Simulation summary

compound; symmetry; system; measured; theory; remark; result
ZrRh₈; No. 139; -; -; r²SCAN; doubtful; "average nearest-neighbor distance ⟨dNN⟩ 2.704 Å; length of lattice vector a 8.223 Å; mean distance d_avg of the 12 nearest atoms from the Rh site 2.734 Å"
GaIn₄AsSb₄; No. 160; -; -; PET-OMAD-S (machine-learned potential); without LO-TO splitting; maximum zone-center phonon frequency (no LO-TO splitting) 208 1/cm
Be₈HfTa₃; No. 69; -; -; HISS; -; average DOS within approximately ±0.4 eV of the Fermi level 0.249 states/eV per atom
Cs₂Rb₂NiPdSe₄; No. 25; -; -; GGA-PBEsol; -; volume per atom 29 A^3/atom
Hf₂TiBi; No. 63; -; -; PET-MAD-S 1.6 (machine-learned potential); -; lowest q = 0 optical phonon frequency ν_opt (minus sign if imaginary) 44.70 1/cm
WPdTe₃Se; No. 156; -; -; LDA; -; formation energy per atom 0.0 eV per atom
TiMnCrO₆; No. 149; applied [0001]–[11̄00] shear of +1.2%; -; GGA-PBEsol; not the ground state; "average DOS within approximately ±0.2 eV of the Fermi level 0.431 states/eV per atom; spin polarisation in the vicinity of the Fermi level 99.89 %; largest on-site spin moment 2.633 μ_B; strain-induced change in total energy 0.631 meV/atom; shear stress τ 1.791 GPa"
UO3; P212121; -; UO3 (Pm-3m): volume = 18.06 Å³/atom (diffraction); GGA-PBEsol; -; volume per atom 13 A^3/atom
Hf₄GaGeB₂; No. 187; -; -; HSE06; -; volume per atom 17 A^3/atom
Hf₅Zr₃N₈; No. 10; -2.25% biaxial strain parallel to (001); -; MACE-MPA-0 (machine-learned potential); -; "strain-induced change in total energy 16.23 meV/atom; mean in-plane stress σ∥ (positive = tensile) -9.983 GPa"
V₆CoPd; No. 200; -; -; SCAN; -; average DOS within approximately ±0.2 eV of the Fermi level 1.265 states/eV per atom
Pd₃Cu₄; No. 71; -; -; EAM (force field); doubtful: it relaxed to a cell whose proportions differ from the given one's by over 8%; "GH 35.88 GPa; E_Hill 99.21 GPa; Poisson's ratio νH in the Hill approximation 0.383; longitudinal wave velocity of the polycrystalline aggregate 4.288 km s⁻¹; S-wave velocity of the polycrystalline material 1.870 km s⁻¹; θD from the mean sound velocity 265.6 K"
Sc₄In₃N₇; No. 107; -; -; HSE06; -; calculated minimum direct energy gap 1.434 eV
Ni₄Co₄Si₃Ge; No. 6; same cell size and shape as Pt₄Co₄Si₃Ge; -; r²SCAN; -; magnetization M 0.5 Bohr magnetons per atom
RbRuS₂; No. 15; at a pressure of 1.5 GPa; -; TM; -; calculated E_gap 0.0 eV
SnGeSi4N8; I-4; -; -; PET-OMat-S (machine-learned potential); -; volume per atom 11 A^3/atom